DFT results

Q: What does vdW-DF-cx give for MgAu2Sn in Fm-3m, cubic?
A: The ΔH_f is -0.33 eV per atom.

Q: What does HSE06 give for beta-Co2As2O7?
A: The max. atomic spin moment m_s is 2.726 μB.

Measurements on Sr2IrH5 (fluorite-type metal lattice, Fm-3m) find a density of 5.46 g/cm³.
Task: estimate the HSE06 result for Sr2IrH5 in I4mm, tetragonal.
Answer: lattice constant a 5.328 Å, lattice parameter c 7.837 Å, mass density 5.560 g/cc and mean nearest-neighbor separation 1.936 Å

Q: What does PET-OMAD-S (machine-learned potential) give for InBPAs in Pmm2, orthorhombic?
A: The atomic volume is 18.6 Å^3/atom.

Task: estimate the PET-MAD-S 1.6 (machine-learned potential) result for Rh2In2Sn in P-3m1, trigonal.
Answer: ΔH_f -0.48 eV per atom

Task: estimate the rev-vdW-DF2 result for Zr2SnS2Se4 in P3m1.
Answer: atomic volume 24.8 Å^3/atom

Task: estimate the HSEsol+SOC result for Ba2MgSeO6 in Fm-3m, cubic.
Answer: calculated band-gap energy 2.81 eV

Task: estimate the PET-OMat-S (machine-learned potential) result for Ir6Zn3ZrAl2 in Immm, orthorhombic ((100)-plane biaxial strain: -1.5%) (remark: without LO-TO splitting).
Answer: maximum zone-center phonon frequency (no LO-TO splitting) 342 cm-1

Q: What does MS-PBEl give for CaCuMgSi2 in I-4m2, tetragonal?
A: The ΔH_f is -0.27 eV per atom.

In the lab, unstrained LiZnPO4 (Cc) shows a volume of 12.02 Å³/atom (diffraction).
Q: What does PBEsol give for LiZnPO4 in I-4, tetragonal (-1% [100] uniaxial strain)?
A: The atomic volume is 11.8 Å^3/atom.

Q: What does mBJ give for RbPbSbCl6 in P312, trigonal (at 0.5 GPa)?
A: The calculated band-gap energy is 3.90 eV.

Experiment gives unstrained TaIrSi (Pnma) a volume of 14.64 Å³/atom (diffraction).
Q: What does HSE06 give for TaIrSi in F-43m, cubic (-1.5% [111] uniaxial strain)?
A: The atomic volume is 17.0 Å^3/atom.